strontium aluminum fluoride Sr5Al3F19 [I4/m, tetragonal] by DFT-r2SCAN (remark: has imaginary modes; without LO-TO splitting) => top optical phonon 715 cm-1
Co2TiGa intermetallic [Fm-3m, cubic] by DFT-r2SCAN (remark: without LO-TO splitting) => top optical phonon 290 cm-1
Ba3TiS5 [I4/mcm] by r2SCAN+rVV10 (remark: without LO-TO splitting) => top optical phonon 471 cm-1
strontium polonide [Fm-3m, cubic] by r2SCAN+rVV10 (remark: without LO-TO splitting) => top optical phonon 108 cm-1
ZnRuTeO6 [P42nm, tetragonal] by DFT-r2SCAN (remark: without LO-TO splitting) => top optical phonon 751 cm-1
strontium indium tantalum oxide Sr2InTaO6 [I4/m, tetragonal] by DFT-r2SCAN (remark: has imaginary modes; without LO-TO splitting) => top optical phonon 830 cm-1
silver cadmium aluminum oxide AgCd2AlO4 [I-42m, tetragonal] by DFT-r2SCAN (remark: without LO-TO splitting) => top optical phonon 711 cm-1
NaAg(NO2)2 [Fdd2] by DFT-r2SCAN (remark: without LO-TO splitting) => top optical phonon 1346 cm-1
calcium zinc molybdenum oxide Ca2ZnMoO6 [P21/c, monoclinic] by DFT-r2SCAN (remark: without LO-TO splitting) => top optical phonon 788 cm-1
strontium tantalum oxide Sr3Ta2O8 [R-3m, rhombohedral] by DFT-r2SCAN (remark: has imaginary modes; without LO-TO splitting) => top optical phonon 902 cm-1
vanadium nickel phosphide VNiP [Pnma, orthorhombic] by DFT-r2SCAN (remark: without LO-TO splitting) => top optical phonon 420 cm-1
erbium hydroxide [P63/m, hexagonal] by DFT-r2SCAN (remark: without LO-TO splitting) => top optical phonon 3799 cm-1
MgPt3(SO4)6 [R3, rhombohedral] by DFT-r2SCAN (remark: without LO-TO splitting) => top optical phonon 1307 cm-1
ordered Mg0.75Cd0.25Se [P-43m, cubic] by r2SCAN+rVV10 (remark: without LO-TO splitting) => top optical phonon 305 cm-1
In4Sn3O12 [P-1] by DFT-r2SCAN (remark: without LO-TO splitting) => top optical phonon 710 cm-1
tantalum dioxyfluoride [Imma, orthorhombic] by DFT-r2SCAN (remark: has imaginary modes; without LO-TO splitting) => top optical phonon 1050 cm-1
strontium bismuth oxide Sr4BiO6 [R-3c, rhombohedral] by DFT-r2SCAN (remark: without LO-TO splitting) => top optical phonon 519 cm-1
Ba6Mn5O16 [Cmce] by r2SCAN+U (remark: without LO-TO splitting) => top optical phonon 748 cm-1
Ag3In(AsO4)2 [C2/m, monoclinic] by DFT-r2SCAN (remark: has imaginary modes; without LO-TO splitting) => top optical phonon 841 cm-1
MnSb2O4 [P42/mbc] by r2SCAN+U (remark: without LO-TO splitting) => top optical phonon 722 cm-1; vs experimental value: highest zone-centre phonon 670 cm⁻¹ (Raman)
TiMn2 intermetallic [P63/mmc, hexagonal] by DFT-r2SCAN (remark: without LO-TO splitting) => top optical phonon 375 cm-1
yttrium bismuth oxide YBiO4 [I41/a, tetragonal] by DFT-r2SCAN (remark: has imaginary modes; without LO-TO splitting) => top optical phonon 634 cm-1
BiAsSe3 [P21/m, monoclinic] by r2SCAN+rVV10 (remark: has imaginary modes; without LO-TO splitting) => top optical phonon 263 cm-1
AtCl3 [Cmc21, orthorhombic] by r2SCAN+rVV10 (remark: without LO-TO splitting) => top optical phonon 320 cm-1
BaCaGeSe4 [P21/m, monoclinic] by r2SCAN+rVV10 (remark: has imaginary modes; without LO-TO splitting) => top optical phonon 309 cm-1
CePdBi intermetallic [F-43m, cubic] by r2SCAN+rVV10 (remark: without LO-TO splitting) => top optical phonon 133 cm-1
cerium magnesium hydride CeMg2H7 [P41212, tetragonal] by DFT-r2SCAN (remark: without LO-TO splitting) => top optical phonon 1331 cm-1
Ag3AsSe3 [R3c, rhombohedral] by DFT-r2SCAN (remark: has imaginary modes; without LO-TO splitting) => top optical phonon 248 cm-1
ZrCoSi [Pnma] by DFT-r2SCAN (remark: without LO-TO splitting) => top optical phonon 411 cm-1
Ag2TeF6 [P42/mnm, tetragonal] by DFT-r2SCAN (remark: has imaginary modes; without LO-TO splitting) => top optical phonon 492 cm-1
potassium mercury oxide K2HgO2 [I4/mmm, tetragonal] by DFT-r2SCAN (remark: without LO-TO splitting) => top optical phonon 621 cm-1
ordered PtSe1.5S0.5 [P-3m1, trigonal] by r2SCAN+rVV10 (remark: without LO-TO splitting) => top optical phonon 323 cm-1